DFT results

DFT (PBE) predicts that Sc2PbZrO6 [Pmn21] (+1.5% uniaxial strain along [100]) has a calculated lowest direct bandgap of 3.108 eV.
LAK predicts that rock-salt LaN [Fm-3m] has a calculated lowest direct bandgap of 0.521 eV.
DFT-LDA predicts that ZnSnO3 [C2/m] (+1.5% shear, axes [100] and [010]) has a calculated lowest direct bandgap of 0.439 eV. Experimentally, unstrained ZnSnO3 (R-3) has an optical gap of 3.7 eV (at an unstated temperature, by optical absorption).
GW (G₀W₀@PBE) predicts that HfZrO4 [Cmmm] (+0.8% uniaxial strain along [001]) has a calculated lowest direct bandgap of 5.247 eV.
PBE+D3(BJ) gives WMoS2Te2 [P3m1] a calculated lowest direct bandgap of 1.355 eV.
GFN1-xTB (tight binding) predicts that AlB5N6 [Cm] (under biaxial strain of -1.2% in the (100) plane) has a calculated lowest direct bandgap of 3.402 eV.
PW91 gives LaScAl2O6 [P-3m1] a calculated lowest direct bandgap of 3.854 eV.
HSE06@PBE predicts that ordered Rb0.5Li0.5TaO3 [Pmm2] (+1% uniaxial deformation along [100]) has a calculated lowest direct bandgap of 4.123 eV.
r2SCAN meta-GGA gives ordered KCl0.75Br0.25 [R-3m] a calculated lowest direct bandgap of 5.231 eV.
DFT (PBE) predicts that ordered Ba0.5Sr0.5ZrO3 [P4/mmm] (+2.4% uniaxial deformation along [001]) has a calculated lowest direct bandgap of 3.183 eV.
DFT-LDA predicts that rutile TiO2 [P42/mnm] has a calculated lowest direct bandgap of 1.858 eV. When TiO2 (P42/mnm) is measured, the smallest direct gap is 3.2 eV (rutile).
HSE06@PBE predicts that MgZnAl4O8 [F-43m] (at 10 GPa) has a calculated lowest direct bandgap of 6.598 eV.